First-principles data

formula  space group  functional  remark  formation energy per atom [eV per atom]  experiment
BaAgAl  P4/nmm  PBEsol  -  -0.2  -
Ga6Co3RuFe2  C2/m  r2SCAN  doubtful  -0.1  -
CdAg5Sr  I-4m2  SCAN  doubtful: it includes the strain energy of another functional's geometry  -0.2  -
Zn3Cd2S4Se  Imm2  r2SCAN  -  -0.9  -
CuVTiTa  Ama2  optB88-vdW  -  0.0  -
Zn2Cu2Ca3P4  P-3m1  LDA  doubtful: it includes the strain energy of another functional's geometry  -0.8  -
AgCuLa2Cd2P4  Cm  SCAN+rVV10  doubtful: it includes the strain energy of another functional's geometry  -0.8  -
Ti5ZrC6  P4/mmm  rMS-RPBEl  doubtful: it includes the strain energy of another functional's geometry  -0.9  -
SnAu  Pnma  LDA  doubtful: it includes the strain energy of another functional's geometry  -0.2  SnAu (P63/mmc): formation enthalpy -30.5 kJ/mol (at 273 K, by metal solution calorimetry)
AgSrSi3  I4mm  r2SCAN-L  doubtful: it includes the strain energy of another functional's geometry  -0.1  -
Sc2B2O4SeS  Cm  PBEsol  -  -2.4  -
roquesite (copper indium disulfide)  -  PET-OMat-S+D3(BJ) (machine-learned potential)  -  -0.5  formation enthalpy -0.5744 eV/atom